DFT results

K1 Lu1 Se2 in P-3m1, trigonal; DFT (r2SCAN); mean atomic volume 28.2 Å^3/atom
Al2 Fe7 in P-3m1, trigonal, under an applied pressure of 6 GPa; DFT (r2SCAN); mean atomic volume 11.6 Å^3/atom
AuCuIn2O4 in P-6m2, at 4 GPa; hybrid DFT (HSE06); mean atomic volume 13.8 Å^3/atom
P in Amm2, orthorhombic, (001)-plane biaxial strain: +2%; rev-vdW-DF2; mean atomic volume 21.4 Å^3/atom [measured: unstrained P (Cmce): volume 19.03 Å³/atom (293 K, diffraction)]
Cu1 Li1 Ti4 in Cmmm, orthorhombic; hybrid DFT (HSE06); mean atomic volume 15.8 Å^3/atom
Al3 Pd2 Y1 in P6/mmm, hexagonal, (10-10)-plane biaxial strain: +3%; HISS; mean atomic volume 18.1 Å^3/atom
P1 Si1 in R3m, rhombohedral, uniaxial [1-100] strain of +2%; r2SCAN+D3(BJ); mean atomic volume 20.5 Å^3/atom [measured: unstrained P1 Si1 (Cmc21): volume 20.64 Å³/atom (293 K, diffraction)]
KLa2NbO6 in C2/m, -1% biaxial strain in the (001) plane; DFT (r2SCAN); mean atomic volume 15.6 Å^3/atom